First-principles data

TiReFeIr [P4mm, #99] (with the lattice vectors of TiReFeCo) was studied in TPSS, where its calculated band gap equals 0.0 eV.
La$_{2}$Y$_{2}$Sc$_{2}$O$_{9}$ [P3m1, #156] (with the lattice vectors of La$_{2}$Y$_{2}$Lu$_{2}$O$_{9}$) was studied in HSEsol, where its calculated band gap equals 4.3 eV.
Within HSE06@PBE, LaYLu$_{2}$O$_{6}$ [P-3m1, #164] is found to have a calculated band gap of 4.9 eV.
Within HSE06@PBE, hexagonal GaP (+1% equibiaxial strain in (10-10)) is found to have a calculated band gap of 2.0 eV. As measured, GaP (P63mc) has a band gap of 2.19 eV (nanostructure, film, 10 K, photoluminescence excitation).
GeSc4Te7 [P-3m1] was studied in rev-vdW-DF2, where its calculated band gap equals 0.4 eV.
SrAuAs [P6$_{3}$/mmc, #194] was studied in RPBE, where its calculated band gap equals 0.0 eV.
Within DFT-LDA, Ni$_{4}$GeSi$_{3}$ [R3, #146] (-0.75% equibiaxial strain in (10-10)) is found to have a calculated band gap of 0.0 eV.
Mg6Zn2Te7Se [Imm2] (-0.75% biaxial strain in the (001) plane) was studied in HSE06@PBE, where its calculated band gap equals 1.1 eV.
Within HSE06 hybrid DFT, Ba$_{2}$MnHgS$_{4}$ [P4/mmm, #123] ([100], [001] shear strain component = +4.5%) is found to have a calculated band gap of 0.0 eV.
Within r2SCAN meta-GGA, Y$_{2}$Sc$_{2}$AlN$_{5}$ [C2/m, #12] is found to have a calculated band gap of 0.7 eV.
InAsO$_{4}$ [Cmmm, #65] was studied in PBEsol0, where its calculated band gap equals 2.6 eV.
Within DFT-LDA, HgPbF$_{6}$ [P4/mmm, #123] is found to have a calculated band gap of 0.0 eV.
Within DFT-LDA, CrWB$_{2}$ [Amm2, #38] ((100)-plane biaxial strain: +2.4%, cell clamped out of plane) is found to have a calculated band gap of 0.0 eV.
Within HSE06@PBE, Ta$_{2}$O$_{5}$ [Pmmn, #59] (under 12 GPa) is found to have a calculated band gap of 4.0 eV. Experimentally, Ta2O5 (phase not stated) at ambient pressure has a band gap of 4.0 eV (approximate).
Within r²SCAN+rVV10, Li2RhGa [F-43m] is found to have a calculated band gap of 0.0 eV.
SnSi$_{11}$ [Cm, #8] (ε_[001] = -0.75%, uniaxial) was studied in PBE0@PBE, where its calculated band gap equals 1.6 eV.
W2PtGa5 [P4/mmm] was studied in GGA-PBEsol, where its calculated band gap equals 0.0 eV.
Within BLYP, CuCr$_{4}$VS$_{8}$ [F-43m, #216] (remark: not the ground state) is found to have a calculated band gap of 0.4 eV.
Within PBE0@PBE, K$_{2}$ClBr [R-3m, #166] (-2% equibiaxial strain in (0001)) is found to have a calculated band gap of 6.6 eV.
Within PBE+D3(BJ), VS$_{2}$ [R3m, #160] (with the lattice vectors of NbS$_{2}$) is found to have a calculated band gap of 0.0 eV.
lonsdaleite (C) [P6$_{3}$/mmc, #194] (under 2 GPa) was studied in LDA (VWN), where its calculated band gap equals 3.1 eV. Experimentally, C (diamond, Fd-3m) at ambient pressure has a band gap of 5.33 eV (indirect).
Within GLLB-SC, Hf$_{3}$GeSi$_{2}$N$_{8}$ [Pm, #6] is found to have a calculated band gap of 3.9 eV.
Ta2N [I41/amd] was studied in r2SCAN meta-GGA, where its calculated band gap equals 0.0 eV. Experimentally, Ta2N (hexagonal, P63/mmc) has a band gap of 0 eV (metallic, no gap).
Within HSE06@PBE, GeSnS$_{2}$ [P4mm, #99] is found to have a calculated band gap of 0.6 eV.